Calculated properties

Within PBE+D3, franklinite (zinc ferrite) is found to have an elastic stiffness constant C33 of 210 GPa, an elastic stiffness constant C44 of 75.7 GPa and an elastic stiffness constant C66 of 75.7 GPa. As measured, it has a C44 of 75.9 GPa (single crystal, 0 K, ultrasound velocity).
zircon-type ScPO4 (I41/amd) was studied in BEEF-vdW, where its formation energy equals -2.9 eV atom⁻¹.
Within r²SCANh, NbMn₂ (P6₃/mmc) is found to have a spin magnetic moment μ_S on the niobium atom of 0.09 μ_B and a spin magnetic moment μ_S on the manganese atom of 3.69 μ_B.
Within PBE+D3, brucite (magnesium hydroxide) is found to have a volume of 8 A^3/atom. In the lab, it shows a volume of 8.15 Å³/atom (diffraction).
Within HSEsol, TiAu₂ (I4/mmm) (remark: in its own antiferromagnetic order) is found to have a magnetic moment per atom of 0.0 μB/atom.
platinum diselenide (P-3m1) was studied in PBEsol, harmonic, on the crystal relaxed again in that (remark: relaxed again to a c axis 8% shorter than its ground state's; without LO-TO splitting), where its highest optical phonon frequency at Γ equals 217 cm⁻¹.
CdI2-type germanium diiodide was studied in RPBE (remark: it relaxed far from the starting structure), where its a-axis lattice constant equals 4.390 Å and its unit-cell edge length c equals 8.749 Å. Experiment gives it a = 4.249 Å (CdI2 type).
Within GGA-PBE, RbAg₂SbS₄ (P3₂21) is found to have a volume of 28 A^3/atom. Measurements on RbAg2SbS4 (P3221) find a volume of 26.49 Å³/atom (diffraction).
Within GGA-PBE, BaEr₂ZnO₅ (Pnma) is found to have a formation energy of -2.9 eV atom⁻¹.
Within revPBE+D3, β-gallium oxide (C2/m) is found to have an elastic stiffness constant C33 of 312 GPa, an elastic stiffness constant C44 of 49.0 GPa and an elastic stiffness constant C66 of 89.8 GPa.
Cu₃CdTi₄O₁₂ (Im-3) was studied in BLYP, where its spin magnetic moment μ_S on the copper atom equals 0.55 μ_B.
Within B3LYP, iron oxychloride (Pmmn) (remark: it relaxed far from the starting structure) is found to have a volume of 23 A^3/atom. As measured, it has a volume of 16.47 Å³/atom (diffraction).